First-principles data

| Formula | Symmetry | System | experimental value | Method | Remark | Result |
|---|---|---|---|---|---|---|
| CaGeAs | P2₁/m | - | - | r²SCAN+rVV10 | - | average volume per atom 26 Å3/atom |
| MgVO₂ | I4₁/amd | - | - | r²SCAN+U | - | calculated density 4.58 g cm⁻³ |
| LiTiCoGe | F4̄3m | - | - | r2SCAN | - | magnetic moment per atom 0.0 μB per atom |
| Ti2RuIr2Ge2 | R3m | - | - | r2SCAN | - | magnetic moment per atom 0.0 μB per atom |
| Li₂CaSn₂Te₄ | R3̄m | - | - | r2SCAN | - | ion-clamped dielectric constant (r²SCAN) 10.30 |
| Li2Zn3Sn2S8 | P-4 | - | - | the study of doping limits (r²SCAN, against HSE06's band edges) | - | Fermi-level limit for hole doping, measured upward from the top of the valence band 1.40 eV; n-type Fermi-level limit below E_C 0.61 eV; doping limit (lesser of n-type and p-type) 0.61 eV |
| CaCu₄Au₃O₁₂(110) surface | Im3̄ | - | - | PET-MAD, on structures that it relaxed and DFT didn't | on the first side of (110), O next to Au, H to O | dissociation barrier of adsorbed H₂O (MLIP, on MLIP-relaxed structures) 0.03 eV; E_TS for H₂O dissociation (relaxed and evaluated with an ML potential) -0.99 eV; machine-learned force field (MLFF) energy of side-by-side H₂O dissociation products at MLFF-optimized geometries -1.03 eV |
| RbCu2TaSe4 | I-4m2 | - | - | HSE06 | - | calculated minimum direct band gap 2.83 eV |
| ZnO(100) surface | Cmmm | - | - | r2SCAN | - | surface energy γ 0.6 J/m² |
| Ac₂FeAlO₆ | Fm3̄m | - | - | HSE06 | - | magnetic moment per atom 0.0 μB per atom |
| Mg₁₂Zn₃MoTe₁₆ | I4̄2m | - | - | HSE06 | - | calculated electronic band gap 1.2 eV |
| Ba₄Ti₁₁O₂₆ | P1 | - | - | HSE06 | - | calculated electronic band gap 4.2 eV |
| LiCaB₉ | C2/m | - | - | r2SCAN | - | formation energy from the elements -0.4 eV/atom |
| HgCd3In5Ga3S16 | R3m | - | - | r2SCAN | - | E_b (hydrogenic donor) 9.3 meV; effective donor Bohr radius a_D 53.0 Å; ε_static (point-charge screening) 14.6 |
| Li₂ThO₃ | Cmmm | - | - | HSE06 | - | calculated minimum direct band gap 4.99 eV; calculated band-gap energy (incl. SOC) 4.76 eV |
| CaO(101̄0) surface | P6₃/mmc | - | CaO (Fm-3m): mean surface energy = 1.31 J/m² (296 K, total surface energy, heat of solution) | r2SCAN | - | surface energy γ 0.8 J/m² |
| Gd₂O₂(CO₃) | Cmcm | - | - | PBEsol, at the ground state's structure | - | estimated E_C − E_5d(Ce³⁺) 0.53 eV |
| BiCuO₂ | P2₁/m | - | - | r²SCAN+U+rVV10 | - | elastic shear modulus 23 GPa; elastic modulus (E) 59 GPa |
| Cu15TaNb4S20 | P-4 | - | - | r2SCAN | - | formation energy from the elements -0.7 eV/atom |
| CaZrP₂(101̄4) surface | R3̄m | - | - | PET-MAD, on structures that it relaxed and DFT didn't | on (10−14), O next to Zr, H to P | machine-learned force field (MLFF) energy of side-by-side H₂O dissociation products at MLFF-optimized geometries -0.67 eV |
| Cu₁₅O₁₄(O₂) | P1̄ | (001) surface plane | - | r²SCAN+U+rVV10 | - | work function φ 6.6 eV |
| Ba₉Ge₃N₁₀ | P6₃/m | - | - | r2SCAN | - | magnetic moment per atom 0.0 μB per atom |
| In₂SiSe₄ | I222 | - | - | r²SCAN+rVV10 | - | calculated density 4.72 g cm⁻³; decomposition energy (negative if stable) 98 meV per atom; cohesive energy of the solid 3.51 eV/atom |
| GdRhTiO5 | Pbam | - | - | r²SCAN+U | the magnetic order is undecided | magnetic moment per atom 0.0 μB per atom |
| CaTaO₂N | P2₁2₁2₁ | - | CaTaO2N (Pnma): optical gap = 2.4 eV (powder, diffuse reflectance onset) | HSE06+D3 | - | calculated electronic band gap 2.8 eV |
| Be2TeS | Pna21 | - | - | r²SCAN+rVV10 | - | formation energy from the elements -0.8 eV/atom |
| AcBr3 | P63/m | - | volume = 33.06 Å³/atom (diffraction) | r²SCAN+rVV10 | - | average volume per atom 33 Å3/atom |
| NaLaMgTeO₆(001) surface | P2₁ | - | - | r2SCAN | may be polar | surface energy γ 1.6 J/m² |
| Mg₇Be₁₆N₁₅ | C2/m | - | - | SCAN | - | formation energy from the elements -1.2 eV/atom |
| ZnNiO₃(0001) surface | R3̄ | - | - | r²SCAN+rVV10 | - | ionisation potential from a semi-local functional 6.63 eV; electron affinity (semilocal DFT) 5.39 eV |
| Li₄Zn₃S₅ | I4̄m2 | - | - | HSE06 | - | calculated minimum direct band gap 3.78 eV |
| Ta₃CrC₄ | R3̄m | - | - | r2SCAN | - | formation energy from the elements -0.5 eV/atom |